Computed values

r2SCAN run on rutile-type ZrO2 in P42/mnm finished: heat of formation = -3.74 eV per atom; vs experiment: ZrO2 (phase not stated): formation enthalpy = -1097 kJ/mol (298 K)
PBE+D3(BJ) run on SbNbTe4 in P-6m2, +1.2% uniaxial strain along [1-100] finished: near-Fermi-level density of states (DOS, window half-width ≈ 0.2 eV) = 0.881 states/eV per atom, energy relative to the unstrained structure = 0.292 meV atom⁻¹, uniaxial tensile stress (negative in compression) = 0.407 GPa
AM05 run on tetrataenite (FeNi), +2% biaxial strain in the (001) plane, other dimensions held finished: lowest zone-center optical phonon frequency (negative if imaginary) = 222.1 cm⁻¹
vdW-DF run on Li3Mg2Bi2 in C2/m finished: heat of formation = -0.15 eV per atom
r²SCAN+rVV10 run on Ni2AuAlSb2 in R3m, -3.6% biaxial strain in the (0001) plane finished: near-Fermi-level density of states (DOS, window half-width ≈ 0.2 eV) = 0.344 states/eV per atom
PBE run on In3GaP2As2 in Cm, +0.8% biaxial strain in the (010) plane finished: energy relative to the unstrained structure = 1.180 meV atom⁻¹, average in-plane stress (tensile positive) = 0.920 GPa
PBEsol run on ZrMo3N4 in P-3m1, at 9 GPa finished: volume = 10.0 Å3/atom
PET-MAD-S 1.6 (machine-learned potential) run on Ti4W3IrSi8 in Pm (remark: doubtful: it relaxed to a cell whose proportions differ from the given one's by over 8%) finished: heat of formation = -0.41 eV per atom
rev-vdW-DF2 run on AsI3 in P-31m finished: volume = 38.1 Å3/atom; vs experiment: AsI3 (R-3): volume = 40.19 Å³/atom (diffraction)
PBEsol run on Hf2ZrNbO8 in P-4m2, +2.4% biaxial strain in the (001) plane, other dimensions held finished: mean nearest-neighbour distance = 2.078 Å, shortest bond length from Zr to its first coordination sphere = 2.090 Å, d_max from Zr to its first coordination shell = 2.090 Å
PBE run on WCrSiN in Pmm2 finished: theoretical band gap = 0.00 eV
r2SCAN run on ZrAg in P4/nmm, on the lattice of TiAg finished: lowest zone-center optical phonon frequency (negative if imaginary) = 113.5 cm⁻¹